{"formula": "YMn2Ge2", "sg": "I4/mmm", "xc": "r2SCAN", "largest atomic moment [μB]": 3.54, "magnetisation [T]": 0.00, "size of the spin polarisation at Fermi level [%]": 0.00, "lead of parallel spins over the best other order [meV per magnetic atom]": -52, "experiment": "ordered moment = 2.23 μB (for Mn, 2 K, neutron powder diffraction)"}
{"formula": "SnIn4Co2Zr4", "sg": "Cmmm", "xc": "r2SCAN", "largest atomic moment [μB]": 1.11, "magnetisation [T]": 0.00, "size of the spin polarisation at Fermi level [%]": 0.00, "lead of parallel spins over the best other order [meV per magnetic atom]": -36}
{"formula": "W2VB4", "sg": "Immm", "xc": "r2SCAN", "largest atomic moment [μB]": 0.46, "magnetisation [T]": 0.00, "size of the spin polarisation at Fermi level [%]": 0.00, "lead of parallel spins over the best other order [meV per magnetic atom]": -9}
{"formula": "GaFe4Mn", "sg": "P3m1", "xc": "r2SCAN", "largest atomic moment [μB]": 2.65, "magnetisation [T]": 2.00, "size of the spin polarisation at Fermi level [%]": 4, "lead of parallel spins over the best other order [meV per magnetic atom]": 40}